Simulation summary

We ran DFT-HSE06 on AgAuZr<sub>2</sub> (#99) (remark: doubtful: it includes the strain energy of another functional's geometry) and found that its formation energy is -0.36 eV per atom.

When BaCaSr4In2O2 (I4/mmm) is calculated with DFT-PBEsol, the density of states within about 0.2 eV of the Fermi level is 0.805 states/eV per atom.

We ran PET-OMAD-S (machine-learned potential) on PbNb<sub>5</sub> (#65) and found that its volume is 18.4 Å³ per atom.

We ran MGGAC on Si<sub>2</sub>GeSn (#156) (biaxial ε<sub>∥</sub> = -2%, (10-10) plane) and found that its calculated band gap is 0.00 eV.

When AuNiTi<sub>2</sub> (#99) (biaxial ε<sub>∥</sub> = -1.2%, (100) plane) is calculated with HSEsol, the density of states within about 0.2 eV of the Fermi level is 0.470 states/eV per atom, the mean Fermi velocity is 4.263 10⁵ m/s, the energy relative to the unstrained cell is 2.806 meV/atom and the mean in-plane stress, positive in tension is -2.589 GPa.

Measurements on Al2BaO4 (P6322) find a volume of 14.82 Å³/atom (diffraction). When Al<sub>2</sub>BaO<sub>4</sub> (#5) is calculated with DFT-PBEsol, the volume is 14.8 Å³ per atom.

When SrInGaSnO6 (R3) is calculated with GW (G0W0 from r2SCAN), the calculated band gap is 3.50 eV.

When ε-InSe (#187) is calculated with vdW-DF2, the volume is 33.8 Å³ per atom.

We ran DFT-PBEsol on InPtTa (#216) and found that its hole mass (harmonic mean over directions) is 0.243 m_e, its shear modulus (Hill average) is 71.23 GPa, its Young's modulus (Hill average) is 188.3 GPa, its elastic constant C11 is 255.2 GPa and its elastic constant C12 is 137.2 GPa.

We ran AM05 on Cd<sub>2</sub>Au<sub>2</sub>YMg (#164) and found that its volume is 20.6 Å³ per atom.

When AlFe (#221) is calculated with GW (G0W0 from PBEsol), the density of states within about 0.2 eV of the Fermi level is 1.142 states/eV per atom and the spin polarisation near the Fermi level is -79.17 %.

We ran DFT-PBEsol on Ba2AlNbO6 (Fm-3m) (-1.2% uniaxial strain along [111]) and found that its static dielectric constant is 25.4.

We ran DFT-r2SCAN on Ga<sub>2</sub>In (#12) and found that its density of states within about 0.4 eV of the Fermi level is 0.399 states/eV per atom.

We ran DFT (LDA) on ScSr<sub>2</sub>PO<sub>6</sub> (#225) (remark: doubtful: it includes the strain energy of another functional's geometry) and found that its formation energy is -3.28 eV per atom.

We ran PET-OMat-S (machine-learned potential) on BiNi<sub>6</sub>Sb (#65) (remark: without LO-TO splitting) and found that its highest zone-center phonon is 234 cm⁻¹.

We ran DFT (LDA) on BiSb<sub>3</sub>Se<sub>6</sub> (#6) (remark: doubtful: the k-points may have missed a band edge, or a crossing of bands) and found that its calculated smallest direct gap is 0.353 eV.

When GaAuAg<sub>2</sub>F<sub>6</sub> (#12) is calculated with DFT-HSE06, the lowest optical phonon at the zone centre (negative if imaginary) is 40.19 cm⁻¹.

We ran LDA (VWN) on Y2S (P4/nmm) (on the lattice of Sc2S) and found that its density of states within about 0.2 eV of the Fermi level is 0.762 states/eV per atom.

When Al<sub>2</sub>CuZnNi<sub>4</sub> (#65) is calculated with DFT-HSE06, the bulk modulus is 169 GPa.

When Cu4InSn (F-43m) is calculated with DFT-HSE06, the density of states within about 0.2 eV of the Fermi level is 0.196 states/eV per atom.

We ran DFT-PBEsol on GaAl5N6 (P31m) and found that its bulk modulus is 199 GPa.

When FeMn (#59) is calculated with DFT-PBEsol, the density of states within about 0.4 eV of the Fermi level is 1.205 states/eV per atom.

We ran rVV10 on Ga<sub>3</sub>InP<sub>3</sub>As (#160) (biaxial ε<sub>∥</sub> = -1%, (0001) plane) and found that its energy relative to the unstrained cell is 2.231 meV/atom and its mean in-plane stress, positive in tension is -1.501 GPa.

We ran PET-OMat-S+D3(BJ) (machine-learned potential) on KAg2PTe4 (I-42m) (remark: doubtful: it relaxed to a cell whose proportions differ from the given one's by over 8%; without LO-TO splitting) and found that its highest zone-center phonon is 325 cm⁻¹.

We ran HSEsol on Fe<sub>2</sub>Pt<sub>5</sub>Mn (#139) (remark: not the ground state) and found that its magnetic moment is 1.60 μB per atom.

When Ga<sub>2</sub>CaS<sub>2</sub>Se<sub>2</sub> (#66) is calculated with SevenNet-l3i5 (machine-learned potential), the lowest optical phonon at the zone centre (negative if imaginary) is 46.35 cm⁻¹.

When Al7NP3As3 (R3m) is calculated with DFT-PBEsol, the elastic constant C33 is 175.5 GPa, the elastic constant C44 is 34.24 GPa, the Poisson's ratio (Hill average) is 0.366, the Vickers hardness (empirical estimate) is 3.770 GPa, the longitudinal speed of sound in a polycrystal is 6.175 km/s and the transverse speed of sound in a polycrystal is 2.838 km/s.

When InRhHf<sub>4</sub> (#123) ((001)-plane biaxial strain: +2.4%, cell clamped out of plane) is calculated with PET-OMAD-S (machine-learned potential), the energy relative to the unstrained cell is 17.90 meV/atom and the mean in-plane stress, positive in tension is 5.728 GPa.

When RuSbAs (#14) is calculated with DFT (LDA), the density of states within about 0.4 eV of the Fermi level is 0.695 states/eV per atom.

We ran HSE06+D3(BJ) on 1T-VSe<sub>2</sub> (applied [1-100]–[11-20] shear of +1.5%) (remark: doubtful: the cell isn't fully relaxed) and found that its magnetic moment is 0.38 μB per atom.

We ran SevenNet-l3i5 (machine-learned potential) on Mo<sub>2</sub>HfSiC<sub>4</sub> (#156) (remark: doubtful: it relaxed to a cell whose proportions differ from the given one's by over 8%) and found that its shear modulus (Hill average) is 33.23 GPa, its Young's modulus (Hill average) is 94.49 GPa, its elastic constant C11 is 260.2 GPa, its elastic constant C12 is 160.5 GPa, its elastic constant C13 is 163.8 GPa and its elastic constant C33 is 323.4 GPa.

We ran r2SCAN+D3(BJ) on PbZr<sub>2</sub>GeS<sub>6</sub>Se<sub>2</sub> (#8) (P = 1.5 GPa) (remark: without LO-TO splitting) and found that its highest zone-center phonon is 533 cm⁻¹.